Computed values

Compound, Symmetry, Case, Functional, Result, experiment
InGaAl4N6, P3m1, -, HSE06, calculated VBM–CBM gap 2.54 eV, -
tetragonal Ba1 Ir1 Rh1 Si2, I-4m2, -, r2SCAN+rVV10+SOC, ΔE_f -0.90 eV atom⁻¹, -
monoclinic Ag1 Ge1 In1 S2 Te2, C2, -, PBEsol, ΔE_f -0.25 eV atom⁻¹, -
Ba3Sc2Cu2O5S2, I4/mmm, -, r2SCAN, ΔE_f -2.66 eV atom⁻¹, -
CaC2-III, C2/m, -, vdW-DF3-opt1, average volume per atom 15.6 Å³/atom, CaC2 (P-1): volume 16.32 Å³/atom (diffraction)
orthorhombic Cs1 H1 Sn1, Ama2, strained +2.25% in shear between [010] and [100], r2SCAN+SOC, calculated smallest valence-to-conduction band gap at the same k-point 0.856 eV, -
β-silicon nitride, P6_3/m, -2% [0001] uniaxial strain, PBEsol, average volume per atom 10.3 Å³/atom, "unstrained Si3N4 (P63/m): volume 10.39 Å³/atom (200 K, diffraction)"
monoclinic Ge4 Mg2 S2 Se3 Te1, Cm, -, PBEsol, bulk modulus B_0 60 GPa, -